First-principles data

[MS2] chalcopyrite AgAlSe2, uniaxially strained by -0.8% along [110]: calculated band gap E_g = 1.67 eV [expt.: unstrained AgAlSe2 (I-42d): band gap 2.55 eV]
[GW (G₀W₀@r2SCAN)] HfSSe [P6_3mc], uniaxially strained by +0.75% along [1-100]: calculated band gap E_g = 1.75 eV
[GGA-PBEsol] Hf2ZrTiO8 (hafnium zirconium titanium oxide) [Pm], uniaxially strained by +1% along [001]: cell volume per atom = 19.6 Å^3/atom
[LDA] 15R-ZnS, +4.5% equibiaxial strain in (0001): hole effective mass (harmonic mean over directions) = 0.391 m_e, energy relative to the unstrained structure = 36.27 meV per atom, ⟨σ_∥⟩ (tension positive) = 6.397 GPa [expt.: unstrained ZnS (phase not stated): hole mass 0.57 m_e (average weighted mass)]
[MACE-MPA-0 (machine-learned potential)] Sr2PdAg [P4/mmm]: Θ_D (elastic) = 176.3 K
[PET-MAD-S 1.6 (machine-learned potential)] Pd5Cu4 intermetallic [I4/mmm], -2% equibiaxial strain in (100): energy relative to the unstrained structure = 7.445 meV per atom, ⟨σ_∥⟩ (tension positive) = -4.421 GPa
[HSE] In3Al2As2Sb3 [Cm], +1% biaxial strain in the (001) plane: a-axis length = 14.69 Å, cell parameter along the b axis = 4.429 Å, c = 10.76 Å, ρ_calc = 5.022 g/cm^3, average nearest-neighbour interatomic distance = 2.618 Å, d_min(As–first shell) = 2.495 Å
[PET-OMat-S (machine-learned potential)] Co2PdGeSi2 [P4/mmm], at 3 GPa (remark: doubtful: it relaxed to a cell whose proportions differ from the given one's by over 8%): cell volume per atom = 12.4 Å^3/atom
[GGA-PBEsol] MgZn3Se4 [P-4m2]: static relative permittivity = 9.5
[r²SCAN] SrB2S4 [R-3], +3% equibiaxial strain in (0001): hole effective mass (harmonic mean over directions) = 1.745 m_e, energy relative to the unstrained structure = 11.82 meV per atom, ⟨σ_∥⟩ (tension positive) = 2.653 GPa
[HSE] TaTi2 intermetallic [P6_3/mmc]: heat of formation = 0.18 eV per atom
[AM05] NaSrRhF6 (sodium strontium rhodium fluoride) [P312] (remark: doubtful): average electron effective mass = 4.53 m_e
[HSE] PbGe3C2 [P3m1], -2.25% biaxial strain parallel to (11-20), zero out-of-plane strain: density of electronic states g(E) within roughly 0.2 eV on either side of the Fermi level = 0.081 states/eV per atom
[GGA-PBEsol] ZnCdVN3 (zinc cadmium vanadium nitride) [Cm], constrained to the ZnCdTaN3 lattice: absorption edge at α = 10 μm⁻¹ = 1.850 eV, reflectance at 589 nm = 38.42 %, real part of the complex refractive index at 589 nm = 3.990, extinction coefficient at 589 nm = 1.008, real part of the complex refractive index at 193 nm = 1.462, extinction coefficient at 193 nm = 1.857
[RS-DDH] MnC18N5H16O4 [P-1]: largest local spin magnetic moment μ_spin = 3.441 μB
[HSE06+D3] ZnGa2S4 (zinc gallium sulfide) [P-3m1], constrained to the ZnIn2S4 lattice: average nearest-neighbour interatomic distance = 2.336 Å, average Ga-site bond length (first coordination sphere) = 2.493 Å
[PBEsol+U] NaLaTi2O6 (sodium lanthanum titanium oxide) [R3]: calculated direct band gap = 2.585 eV
[PET-OMAD-S+D3(BJ) (machine-learned potential)] Sb4TeSe3I4 [P3m1]: cell volume per atom = 30.4 Å^3/atom
[GGA-PBEsol] Ba3ScBi2O9 (barium scandium bismuth oxide) [P-3m1]: density of electronic states g(E) within roughly 0.4 eV on either side of the Fermi level = 0.105 states/eV per atom
[r²SCAN] ZrHf2GeO8 [Cm]: cell volume per atom = 13.1 Å^3/atom
[HSE] Zn2CrO4 (zinc chromium oxide) [C2/c]: heat of formation = -1.59 eV per atom
[GGA-PBEsol] PuOF [P4/nmm]: net spin moment = 1.67 μ_B/atom
[r²SCAN] Al4GaN5 (aluminum gallium nitride) [I-4m2]: cell volume per atom = 10.6 Å^3/atom
[HSE] TiNbSb [P4/nmm]: heat of formation = -0.42 eV per atom